Computed values

formula  space group  system  method  calculated electronic band gap [eV]  measured
CsHg  P-1, No. 2  -  vdW-DF3-opt2  0.0  -
CrB (chromium monoboride)  Cmcm, No. 63  [001]–[010] shear strain: +1.5%  HSE12s  0.0  unstrained CrB (orthorhombic, Bf type, Cmcm): band gap = 0 eV (metallic, no gap)
KAg2PO4  I-42m, No. 121  -  HSE06 hybrid DFT  2.4  -
Mg2ZnGeO4  C2/m, No. 12  -  MS2  2.1  -
hexagonal lithium peroxide  P6_3/mmc, No. 194  (10-10) biaxial strain, ε_∥ = -4.5%, ε_⊥ = 0  HSE06 hybrid DFT  4.9  unstrained LiO (P63/mmc): optical gap = 3.0 eV (powder, 295 K, UV/Vis diffuse reflectance)
delafossite ScCuO2  R-3m, No. 166  biaxially strained by +4.5% in the (0001) plane  DFT (PBEsol)  2.2  unstrained ScCuO2 (3-layer polytype, R-3m): optical gap = 3.88 eV (powder, UV-vis absorption spectra)
rock-salt CdTe  Fm-3m  +1.6% uniaxial strain along [001]  rMS-RPBEl  0.0  unstrained CdTe (cubic, F-43m): band gap = 1.45 eV
K2BaSnI6  R3, No. 146  pressure: 1 GPa  HSE06 hybrid DFT  3.6  -
ZrSn3S5Te3  P3m1, No. 156  -  HSE06+D3(BJ)  0.0  -
WOs3  Pmmn, No. 59  -  r2SCAN meta-GGA  0.0  -
Mn4FePtNi4  P4mm  -  HISS  0.0  -
Sn2Si2CGe3  Cmm2  +1.5% shear strain between [001] and [010]  HSE06 hybrid DFT  0.0  -